Simulation summary

| Crystal | Space group | System | Method | Remark | Result | observed |
|---|---|---|---|---|---|---|
| orthorhombic SnZnO$_{3}$(010) | Pnc2, orthorhombic | 15.6 Å slab | r2SCAN | - | ionization potential 6.09 eV | - |
| Zr3Co2PtAl3 | P-62m | - | PBEsol | - | density of states within about 0.2 eV of the Fermi level 0.583 states/eV per atom; shear modulus (Hill average) 64.46 GPa; Young's modulus (Hill average) 170.3 GPa; elastic constant C11 244.5 GPa; elastic constant C12 92.44 GPa; elastic constant C13 141.2 GPa | - |
| tetragonal MoHfN | P4/nmm, tetragonal | - | r2SCAN | - | elastic constant C33 474.0 GPa; elastic constant C44 128.1 GPa; Poisson's ratio (Hill average) 0.253; longitudinal speed of sound in a polycrystal 6.281 km/s; transverse speed of sound in a polycrystal 3.612 km/s; elastic Debye temperature 506.1 K | - |
| hexagonal Cu$_{2}$CaGe(10$\bar{1}$0) | P6$_{3}$/mmc, hexagonal | 3.6 Å slab | r2SCAN | - | surface energy 1.33 J/m² | - |
| AgCu5 | P4/mmm | neutral Cu vacancy (site 1 of 3), 54-atom cell | PBEsol | - | density of states within about 0.4 eV of the Fermi level 0.300 states/eV per atom | - |
| In2GaAsSb2 | I-4m2 | (100) surface, 11.0 Å film | mBEEF | - | electron affinity 4.26 eV | - |
| beta-MoMgO$_{4}$ | - | silicon dopant on an oxygen site ($\mathrm{Si_{O}}$) (site 2 of 5), 1 of 32 replaced | HSE06 | - | computed widest gap near the Fermi level 1.838 eV; computed gap between filled and empty levels 1.487 eV; net spin moment of the cell 2 μB | undoped MoMgO4 (C2/m): band gap 4.97 eV (single crystal, optical absorption edge) |
| monoclinic VMn$_{2}$PO$_{7}$ | Cm, monoclinic | zinc dopant on a manganese site ($\mathrm{Zn_{Mn}}$), 1 of 8 replaced | optPBE-vdW | doubtful: it includes the strain energy of another functional's geometry | substitution energy 0.33 eV | - |
| monoclinic VAs$_{4}$ | C2/c, monoclinic | - | r2SCAN | - | density of states within about 0.4 eV of the Fermi level 0.474 states/eV per atom | - |
| rhombohedral AlFe$_{3}$Ge(10$\bar{1}$1) | R$\bar{3}$m, rhombohedral | 8.4 Å slab | r2SCAN | doubtful | work function 4.47 eV | - |
| NaLa2IrO6 | P21/c | - | r2SCAN | - | lattice constant a 5.588 Å; lattice constant b 5.925 Å; lattice constant c 9.693 Å | - |
| tetragonal ordered Hg$_{0.4}$Zn$_{0.6}$S$_{0.8}$Se$_{0.2}$ | I$\bar{4}$m2, tetragonal | neutral selenium antisite on the mercury site ($\mathrm{Se_{Hg}}$), 30-atom cell, μ$_{i}$ = μ$_{i}$(pure element) | HSE06 | - | formation energy 2.27 eV | - |
| monoclinic AuSc$_{4}$SeS$_{2}$ | P2/m, monoclinic | neutral vacant gold site ($\mathrm{Va_{Au}}$), supercell size: 32 atoms | HSE06 | - | density of states within about 0.4 eV of the Fermi level 0.448 states/eV per atom | - |
| monoclinic AlCs$_{6}$Sb$_{3}$(010) | P2$_{1}$/m, monoclinic | 12.9 Å slab | r2SCAN | - | ionization potential 2.24 eV | - |
| BaSr3Pd | Pm-3m | Rb substituting for Ba, 1 in 8 | optB88-vdW | - | density of states within about 0.4 eV of the Fermi level 0.826 states/eV per atom | - |
| rhombohedral CrV$_{3}$Zr$_{2}$ | R$\bar{3}$m, rhombohedral | hafnium dopant on a zirconium site ($\mathrm{Hf_{Zr}}$), 1 of 8 replaced | PBEsol | - | density of states within about 0.4 eV of the Fermi level 1.430 states/eV per atom | - |